DFT results

| formula | symmetry | system | theory | remark | result | observed |
|---|---|---|---|---|---|---|
| rock-salt SrO | Fm-3m | As substituting for O, 1 in 16 | PBEsol+SOC | - | largest spin moment on one atom 0.300 μB; largest orbital moment on one atom, in size 0.049 μB | - |
| BeTe | F-43m, no. 216 | Pd incorporated on the Be sublattice, 1 out of 27 | mBEEF | - | largest spin moment on one atom 0.629 μB | - |
| orthorhombic FeCaO3 | - | (100) surface, 5.3 Å thin film | DFT (r2SCAN) | - | largest spin moment on one atom 3.002 μB | - |
| MoSrF6 | I4/m, no. 87 | (110) surface, 13.0 Å thin film | DFT (r2SCAN) | - | largest spin moment on one atom 1.864 μB | - |
| NbInO3 | - | neutral missing In atom in a sheet, 30-atom simulation cell | hybrid DFT (HSE06) | doubtful: differences from other cells or methods may come from unequal k-meshes, smearings or other settings | largest spin moment on one atom 0.175 μB | - |
| Ba2UMnS4O2 | I4/mmm | - | optB88-vdW+U | - | largest spin moment on one atom 4.479 μB | - |
| rhombohedral BiAlO3 | R3c | Ta substituting for Bi, 1 in 8 | DFT (r2SCAN) | doubtful: two programs disagree under PBEsol | largest spin moment on one atom 1.247 μB | - |
| SmCa4B3O10 | Cm, no. 8 | - | DFT (r2SCAN) | doubtful: the cells may be in different spin or electronic states, so their differences needn't come from the stated change | largest spin moment on one atom 4.824 μB | - |
| VTiO4 | C2221, no. 20 | (110) surface, 9.2 Å thin film | DFT (r2SCAN) | doubtful: the cells may differ in a second way, such as a distortion that only some of them made, so their differences needn't come from the stated change | largest spin moment on one atom 1.436 μB | - |
| Co4MoNb | P-3m1, no. 164 | - | HSEsol | doubtful | largest spin moment on one atom 2.070 μB | - |
| kagome-staircase V2Ni3O8 | - | - | PBEsol+U | - | largest spin moment on one atom 1.692 μB | ordered moment = 2.4 μB (single crystal, for Ni, 0.1 K, single-crystal neutron diffraction) |
| SnNiCu2O4 | P2/m, no. 10 | - | DFT (LDA) | - | largest spin moment on one atom 1.467 μB | - |